cubic Sr$_{2}$AuAs in #225 by the RPA on formation and cohesion (on PBEsol's orbitals) -> atomisation energy per atom within the random phase approximation (RPA) 3.31 eV per atom
wurtzite zinc monosulfide by the RPA on formation and cohesion (on PBEsol's orbitals) -> atomisation energy per atom within the random phase approximation (RPA) 2.87 eV per atom, compound formation energy from RPA total energies -0.99 eV per atom; vs lab value: ZnS (phase not stated): cohesive energy = 143.4 kcal/mol; ZnS (zinc blende, F-43m): formation enthalpy = -203 kJ/mol, or -1.05 eV/atom (298 K)
AuBe5 in F-43m by the RPA on formation and cohesion (on PBEsol's orbitals) -> atomisation energy per atom within the random phase approximation (RPA) 3.29 eV per atom, compound formation energy from RPA total energies -0.09 eV per atom
half-Heusler ZrCoBi by the RPA on formation and cohesion (on PBE's orbitals) -> atomisation energy per atom within the random phase approximation (RPA) 4.70 eV per atom, compound formation energy from RPA total energies -0.52 eV per atom
B2 ScAl in Pm-3m by the RPA on formation and cohesion (on PBEsol's orbitals) -> atomisation energy per atom within the random phase approximation (RPA) 3.87 eV per atom, compound formation energy from RPA total energies -0.46 eV per atom
rhombohedral Ti$_{2}$SnB in #166 by the RPA on formation and cohesion (on PBEsol's orbitals) -> atomisation energy per atom within the random phase approximation (RPA) 4.92 eV per atom
ε-copper(I) antimonide by the RPA on formation and cohesion (on PBEsol's orbitals) -> atomisation energy per atom within the random phase approximation (RPA) 3.07 eV per atom, compound formation energy from RPA total energies 0.02 eV per atom; vs lab value: Cu3Sb (phase not stated): formation enthalpy = -2.5 kcal/mol (298 K)
CuAu-ordered copper indium disulfide by the RPA on formation and cohesion (on PBEsol's orbitals) -> atomisation energy per atom within the random phase approximation (RPA) 3.34 eV per atom, compound formation energy from RPA total energies -0.61 eV per atom; vs lab value: CuInS2 (I-42d): formation enthalpy = -222 kJ/mol (give or take 0.034, from 902 to 1,110 K, by Knudsen-cell mass spectrometry)
LiZnSb in F-43m by the RPA on formation and cohesion (on PBEsol's orbitals) -> atomisation energy per atom within the random phase approximation (RPA) 2.19 eV per atom, compound formation energy from RPA total energies -0.44 eV per atom
3R-zirconium(II) chloride by the RPA on formation and cohesion (on PBEsol's orbitals) -> atomisation energy per atom within the random phase approximation (RPA) 4.54 eV per atom
cubic Cu$_{3}$AlS$_{4}$ in #215 by the RPA on formation and cohesion (on PBEsol's orbitals) -> atomisation energy per atom within the random phase approximation (RPA) 3.54 eV per atom, compound formation energy from RPA total energies -0.59 eV per atom
hexagonal Ti$_{2}$CAs in #194 by the RPA on formation and cohesion (on PBEsol's orbitals) -> atomisation energy per atom within the random phase approximation (RPA) 5.58 eV per atom
Ti3Al in P63/mmc by the RPA on formation and cohesion (on PBEsol's orbitals) -> atomisation energy per atom within the random phase approximation (RPA) 4.36 eV per atom
orthorhombic titanium diarsenide (TiAs$_{2}$) in #62 by the RPA on formation and cohesion (on PBEsol's orbitals) -> atomisation energy per atom within the random phase approximation (RPA) 4.02 eV per atom
YCo2Si2 in I4/mmm by the RPA on formation and cohesion (on PBEsol's orbitals) -> atomisation energy per atom within the random phase approximation (RPA) 5.04 eV per atom
hexagonal LiGaGe in #186 by the RPA on formation and cohesion (on PBEsol's orbitals) -> atomisation energy per atom within the random phase approximation (RPA) 2.90 eV per atom, compound formation energy from RPA total energies -0.30 eV per atom
Li2BaSn in Fm-3m by the RPA on formation and cohesion (on PBEsol's orbitals) -> atomisation energy per atom within the random phase approximation (RPA) 2.46 eV per atom
orthorhombic Sr$_{2}$AsF in #59 by the RPA on formation and cohesion (on PBEsol's orbitals) -> atomisation energy per atom within the random phase approximation (RPA) 3.90 eV per atom
cubic Li$_{3}$In in #225 by the RPA on formation and cohesion (on PBEsol's orbitals) -> atomisation energy per atom within the random phase approximation (RPA) 1.93 eV per atom
hexagonal PdSn in #194 by the RPA on formation and cohesion (on PBEsol's orbitals) -> atomisation energy per atom within the random phase approximation (RPA) 3.87 eV per atom
monoclinic SrY$_{2}$TiO$_{6}$ in #4 by the RPA on formation and cohesion (on PBEsol's orbitals) -> atomisation energy per atom within the random phase approximation (RPA) 6.37 eV per atom
1T-silicon ditelluride by the RPA on formation and cohesion (on PBEsol's orbitals) -> atomisation energy per atom within the random phase approximation (RPA) 2.84 eV per atom, compound formation energy from RPA total energies 0.04 eV per atom
Ba3Al2Sn2 in Immm by the RPA on formation and cohesion (on PBEsol's orbitals) -> atomisation energy per atom within the random phase approximation (RPA) 3.18 eV per atom
K2NiF4-type Ca2GeO4 in I4/mmm by the RPA on formation and cohesion (on PBEsol's orbitals) -> atomisation energy per atom within the random phase approximation (RPA) 5.02 eV per atom, compound formation energy from RPA total energies -2.69 eV per atom